When unstrained SnTe (NaCl type, Fm-3m) is measured, the band gap is 0.3 eV.
Task: estimate the AM05 result for cubic tin telluride (-2.25% [001] uniaxial strain).
Answer: calculated band gap 0.00 eV

Task: estimate the DFT-r2SCAN result for Gd2N (R-3m).
Answer: lowest optical phonon at the zone centre (negative if imaginary) 90.87 cm⁻¹

Task: estimate the PET-OMAD-S (machine-learned potential) result for cadmium oxide (I4/m) (uniaxial ε_[100] = +3.6%, ε⊥ = 0).
Answer: energy relative to the unstrained cell 7.908 meV/atom and uniaxial stress, positive in tension 3.673 GPa

Task: estimate the DFT-r2SCAN result for AgCu2VSe4 (P-42m).
Answer: lattice constant a 5.614 Å, lattice constant c 6.081 Å, density 5.213 g/cm³ and mean distance to the nearest neighbour 2.396 Å

In the lab, AlN (F-43m) shows a static permittivity of 8.07 (film, from the ellipsometric dielectric function).
Q: What does DFT-r2SCAN give for AlN (F-43m) (-2% uniaxial strain along [110])?
A: The static permittivity is 7.9.

Task: estimate the DFT-PBEsol result for Cu2HgPbS4 (I-42m) (1 GPa).
Answer: density of states within about 0.2 eV of the Fermi level 0.279 states/eV per atom

Task: estimate the DFT-PBEsol result for PtAgCuAl (P42/mmc).
Answer: volume 14.2 Å³/atom

Task: estimate the DFT (LDA) result for HfTaCSb (P63mc) (same cell size and shape as HfZrCSb).
Answer: density of states within about 0.2 eV of the Fermi level 0.449 states/eV per atom